First-principles data

Formula  Symmetry  System  Method  Remark  Result  lab value
cadmium telluride  #194  -  GGA-PBE  -  volume 28.9 Å³ per atom  CdTe (F-43m): volume = 34.01 Å³/atom (diffraction)
Al1 Ga1 N2  #156  -  PBE0  -  calculated smallest direct gap 5.124 eV  -
S1 Se1 Ti1  -  atomically thin sheet, +2.4% in-plane uniaxial strain perpendicular to the shortest lattice vector  PET-OMat-S (machine-learned potential)  -  energy relative to the unstrained cell 3.680 meV/atom; uniaxial stress, positive in tension 1.393 N/m  -
Cd1 O8 Sc4 Zn1  #216  [110], [001] shear strain component = +3%  GGA-PBEsol  -  electron effective mass 0.38 electron masses  -
Al2 Ni1 Ru1  #99  -  DFT-LDA  -  volume 12.2 Å³ per atom  -
Ca1 Cd1 Sn2  #123  -  PET-OMat-S (machine-learned potential)  -  shear modulus (Hill average) 19.57 GPa; Young's modulus (Hill average) 50.64 GPa; elastic constant C11 69.73 GPa; elastic constant C12 34.94 GPa; elastic constant C13 25.64 GPa; elastic constant C33 59.64 GPa  -
Ni2 Pd1  #164  -  DFT-LDA  -  density of states within about 0.2 eV of the Fermi level 1.733 states/eV per atom; mean Fermi velocity 2.521 10⁵ m/s; spin polarisation near the Fermi level -75.02 %; largest spin moment on one atom 0.732 μB  -
Ag2PbGeTe4  Ama2  -2.4% biaxial strain in the (001) plane, other dimensions held  GGA-PBEsol  doubtful: the gap is so narrow that the bands may be crossed or inverted  calculated band gap 0.13 eV  -